Calculated properties

rhombohedral LaFeO$_3$ was studied in revTPSS (remark: doubtful: it includes the strain energy of another functional's geometry), where its enthalpy of formation equals -2.41 eV per atom. As measured, LaFeO3 (Pnma) has a formation enthalpy of -1351 kJ/mol (compiled experimental thermochemistry).
Within MACE-MPA-0 (machine-learned potential), Mg$_3$Y$_4$Al (P4/mmm) is found to have an enthalpy of formation of -0.19 eV per atom.
Within rVV10, Mg$_2$ZnI$_6$ (C2/m) is found to have an enthalpy of formation of -1.20 eV per atom.
LaNiBi (P63/mmc) was studied in DFT-LDA, where its enthalpy of formation equals -0.65 eV per atom.
Cd3AlGa2Sb3Te3 (Cm) was studied in DFT-LDA (remark: doubtful: it includes the strain energy of another functional's geometry), where its enthalpy of formation equals -0.21 eV per atom.
VCr3Se5S (P1) was studied in GGA-PBEsol, where its enthalpy of formation equals -0.58 eV per atom.
Within MACE-MPA-0 (machine-learned potential), CsKSe (P4$_2$/mmc) is found to have an enthalpy of formation of -1.07 eV per atom.
Within r²SCAN+SOC, Ga$_5$AlAs$_6$ (P31m) (remark: doubtful: it includes the strain energy of another functional's geometry) is found to have an enthalpy of formation of -0.48 eV per atom.
HfTiNiW$_3$ (R3m) was studied in SCAN (remark: doubtful: it includes the strain energy of another functional's geometry), where its enthalpy of formation equals -0.05 eV per atom.
Within r²SCAN+D3(BJ), MoSSe3V (P3m1, no. 156) is found to have an enthalpy of formation of -0.86 eV per atom.
Within GGA-PBEsol, CuYTe$_2$ (I$\bar{4}$2d) is found to have an enthalpy of formation of -0.63 eV per atom.
Within HSE, V4InGeN2 (P-6m2) (remark: doubtful: it includes the strain energy of another functional's geometry) is found to have an enthalpy of formation of -0.71 eV per atom.
CaTa2O6 (P4/mmm) was studied in MS2 (remark: doubtful: it includes the strain energy of another functional's geometry), where its enthalpy of formation equals -3.09 eV per atom.
Within r²SCAN+D3(BJ)-ATM, ordered HgS$_{0.8}$Te$_{0.2}$ (R3m) is found to have an enthalpy of formation of -0.22 eV per atom.
ScTiP$_2$ (R$\bar{3}$m) was studied in r²SCAN+SOC, where its enthalpy of formation equals -1.47 eV per atom.
Cd4MgSeTe4 (I-4m2) was studied in GGA-PBEsol, where its enthalpy of formation equals -0.50 eV per atom.
Within r²SCAN+D3(BJ)-ATM, Rb$_2$TlAsO$_4$ (Imm2) is found to have an enthalpy of formation of -1.66 eV per atom.
Within r²SCAN, ordered GeSe$_{0.8}$Te$_{0.2}$ (Immm) is found to have an enthalpy of formation of -0.09 eV per atom.
AgH$_2$N (P$\bar{4}$2$_1$m) was studied in r²SCAN+rVV10 (remark: doubtful: it includes the strain energy of another functional's geometry), where its enthalpy of formation equals 0.16 eV per atom.
Mo3RuN4 (P-3m1) was studied in PET-MAD-S 1.6 (machine-learned potential), where its enthalpy of formation equals -0.27 eV per atom.
ordered Hf$_{0.75}$Ti$_{0.25}$N (Pmm2) was studied in rev-vdW-DF2 (remark: doubtful: it includes the strain energy of another functional's geometry), where its enthalpy of formation equals -2.02 eV per atom.
SnCd$_2$SSe$_2$ (P3m1) was studied in r²SCAN, where its enthalpy of formation equals -0.59 eV per atom.
Within DFT-LDA, NbSn$_3$Se$_8$ (P2/m) (remark: doubtful: it includes the strain energy of another functional's geometry) is found to have an enthalpy of formation of -0.42 eV per atom.
ZnNi2Ga (P4/mmm) was studied in HSE (remark: doubtful: it relaxed to a cell whose proportions differ from the given one's by over 8%), where its enthalpy of formation equals -0.36 eV per atom.